Within HSE12, a Mn-for-Mg substitution (Mn_Mg) (6-fold site) in Mg₂SiO₄ [Cmc2₁, #36] (on 1 of 12 sublattice sites) is found to have a calculated widest band gap in the vicinity of the Fermi level of 5.649 eV, a calculated gap between the highest occupied and lowest unoccupied levels of 5.649 eV, a total spin moment m_s of the cell of 5 μB and a largest local magnetic moment (spin contribution) of 4.289 μB. In experiments on undoped Mg2SiO4 (Pnma), the optical gap is 8.4 eV (optical absorption and reflectivity).

A neutral Ca vacancy in Ba2SrCaO4 [P2/m] (32-atom cell) was studied in r2SCAN, where its calculated widest band gap in the vicinity of the Fermi level equals 2.909 eV and its calculated gap between the highest occupied and lowest unoccupied levels equals 0.000 eV.

Within HSE06, a Hf-for-Ba substitution (Hf_Ba) in TaBiBa₂O₆ [R3̄, #148] (on 1 of 8 sublattice sites) is found to have a calculated widest band gap in the vicinity of the Fermi level of 2.575 eV and a calculated gap between the highest occupied and lowest unoccupied levels of 1.712 eV. Measurements on TaBiBa2O6 (R-3) find a band gap of 3.2 eV (film, 40 nm, optical absorption).

Within LAK, a Bi-for-P substitution (Bi_P) in Mg₂PN₃ [Cmc2₁, #36] (on 1 of 8 sublattice sites) is found to have a calculated widest band gap in the vicinity of the Fermi level of 2.727 eV and a calculated gap between the highest occupied and lowest unoccupied levels of 2.727 eV. As measured, undoped Mg2PN3 (Cmc21) has a band gap of 5.0 eV (powder, diffuse reflectance).

Within evGW0@r²SCAN, 2H-WTe2 [P63/mmc] is found to have a calculated widest band gap in the vicinity of the Fermi level of 1.114 eV and a calculated gap between the highest occupied and lowest unoccupied levels of 1.114 eV. Experiment gives WTe2 (1T' monolayer, Pmn21) a band gap of 0.06 eV (monolayer, film, ARPES).

Within M06-SX, a neutral As-on-In antisite (next to 3 As and 1 P) in In5Ga2P2As5 [Imm2] (28-atom cell) is found to have a calculated widest band gap in the vicinity of the Fermi level of 0.598 eV and a calculated gap between the highest occupied and lowest unoccupied levels of 0.598 eV.

A neutral Y vacancy defect (v_Y) (6-fold site) in Y₂MgS₄ [Cmc2₁, #36] (28-atom supercell) was studied in HSE06 (remark: doubtful: the moment doesn't fit the electron count, so bands are partly filled on this k-mesh), where its calculated widest band gap in the vicinity of the Fermi level equals 1.299 eV, its calculated gap between the highest occupied and lowest unoccupied levels equals 0.000 eV, its total spin moment m_s of the cell equals 2.75 μB and its largest local magnetic moment (spin contribution) equals 0.641 μB. Measurements on undoped Y2MgS4 (monoclinic) find a band gap of 2.38 eV.

Within PBEsol+SOC, Ti substituting for Zn in ZnTe [P6422] (1 in 12) (remark: doubtful: the moment doesn't fit the electron count, so bands are partly filled on this k-mesh) is found to have a calculated widest band gap in the vicinity of the Fermi level of 0.204 eV and a calculated gap between the highest occupied and lowest unoccupied levels of 0.000 eV. When undoped ZnTe (sphalerite, F-43m) is measured, the band gap is 2.2 eV.

Within HSE06, a neutral F vacancy defect (v_F) (site 3 of 4) in InNH₅OF₄ [P1̄, #2] (24-atom supercell) is found to have a calculated widest band gap in the vicinity of the Fermi level of 5.287 eV and a calculated gap between the highest occupied and lowest unoccupied levels of 0.000 eV.

Within r2SCAN, a neutral Ar interstitial (Arᵢ) in HfBa₆O₈ [Fm3̄m, #225] (30-atom supercell) is found to have a calculated widest band gap in the vicinity of the Fermi level of 2.996 eV and a calculated gap between the highest occupied and lowest unoccupied levels of 2.996 eV.

An Au-for-Ga substitution (Au_Ga) (site 1 of 2) in hexagonal Ga₂S₃ (on 1 of 12 sublattice sites) was studied in HSE06, where its calculated widest band gap in the vicinity of the Fermi level equals 2.256 eV and its calculated gap between the highest occupied and lowest unoccupied levels equals 2.256 eV. Experiment gives undoped Ga2S3 (Cc) a band gap of 3.2 eV.

Within HSE06+D3(BJ), Bi substituting for Sn in Sr2SnI6 [R-3m] (1 in 4) is found to have a calculated widest band gap in the vicinity of the Fermi level of 1.513 eV and a calculated gap between the highest occupied and lowest unoccupied levels of 0.000 eV.

SiO2 [P6322] was studied in HSE06, where its calculated widest band gap in the vicinity of the Fermi level equals 7.342 eV and its calculated gap between the highest occupied and lowest unoccupied levels equals 7.342 eV. In experiments on SiO2 (phase not stated), the band gap is 9.0 eV (indirect).

A Sb-for-Se substitution (Sb_Se) (site 1 of 3) in ZnBe₂Se₃ [Cc, #9] (on 1 of 18 sublattice sites) was studied in HSE12, where its calculated widest band gap in the vicinity of the Fermi level equals 2.046 eV, its calculated gap between the highest occupied and lowest unoccupied levels equals 0.998 eV, its total spin moment m_s of the cell equals 1 μB and its largest local magnetic moment (spin contribution) equals 0.410 μB.

A Se-for-S substitution (Se_S) in ordered MgS₀.₂₅Te₀.₇₅ [Pmn2₁, #31] (on 1 of 4 sublattice sites) was studied in HSE06, where its calculated widest band gap in the vicinity of the Fermi level equals 3.262 eV and its calculated gap between the highest occupied and lowest unoccupied levels equals 3.262 eV.

A Cu-for-Pd substitution (Cu_Pd) in PdFr₂F₄ [P4/mmm, #123] (on 1 of 4 sublattice sites) was studied in RS-DDH, where its calculated widest band gap in the vicinity of the Fermi level equals 6.882 eV, its calculated gap between the highest occupied and lowest unoccupied levels equals 6.882 eV, its total spin moment m_s of the cell equals 1 μB and its largest local magnetic moment (spin contribution) equals 0.819 μB.

Within CAM-B3LYP, SrP [P6̄2m, #189] is found to have a calculated widest band gap in the vicinity of the Fermi level of 3.871 eV and a calculated gap between the highest occupied and lowest unoccupied levels of 3.871 eV.

Within optB86b-vdW+U, a neutral Zn vacancy defect (v_Zn) (site 3 of 4) in Zn₄Hg₂SeTe₅ [Cm, #8] (36-atom supercell) is found to have a calculated widest band gap in the vicinity of the Fermi level of 0.457 eV and a calculated gap between the highest occupied and lowest unoccupied levels of 0.000 eV.

A H-for-O substitution (H_O) (next to 1 Al and 1 Si) in sillimanite (Al₂SiO₅) [Pnma, #62] (on 1 of 20 sublattice sites) was studied in r²SCANh, where its calculated widest band gap in the vicinity of the Fermi level equals 4.132 eV, its calculated gap between the highest occupied and lowest unoccupied levels equals 2.287 eV, its total spin moment m_s of the cell equals 1 μB and its largest local magnetic moment (spin contribution) equals 0.248 μB. In the lab, undoped Al2SiO5 (Pnma) shows a band gap of 9.1 eV (single crystal, XPS valence edge plus core-level electron energy loss onset).

A Ge-for-P substitution (Ge_P) (site 3 of 3) in ordered GaP₀.₈₇₅As₀.₁₂₅ [R3, #146] (on 1 of 14 sublattice sites) was studied in mTASK, where its calculated widest band gap in the vicinity of the Fermi level equals 0.432 eV and its calculated gap between the highest occupied and lowest unoccupied levels equals 0.000 eV.

A Ti-for-Hf substitution (Ti_Hf) in HfGeO₄ [P4/nbm, #125] (on 1 of 8 sublattice sites) was studied in r2SCAN, where its calculated widest band gap in the vicinity of the Fermi level equals 2.540 eV and its calculated gap between the highest occupied and lowest unoccupied levels equals 2.540 eV.

A neutral Te antisite on the In site (Te_In) in InAuTe₂ [Pbcn, #60] (32-atom supercell) was studied in HSE06+D3(BJ), where its calculated widest band gap in the vicinity of the Fermi level equals 0.253 eV and its calculated gap between the highest occupied and lowest unoccupied levels equals 0.000 eV.

Within RS-DDH, a neutral Zr vacancy in K2ZrF6 [C2/c] (54-atom cell) is found to have a calculated widest band gap in the vicinity of the Fermi level of 7.159 eV and a calculated gap between the highest occupied and lowest unoccupied levels of 7.159 eV.

Within PBEsol+D3(BJ), Au substituting for Mg in BaMgF4 [Cmcm] (1 in 4) (remark: doubtful) is found to have a calculated widest band gap in the vicinity of the Fermi level of 2.485 eV. In experiments on undoped BaMgF4 (Cmc21), the optical gap is 9.5 eV (absorption onset from transmission and excitation spectra).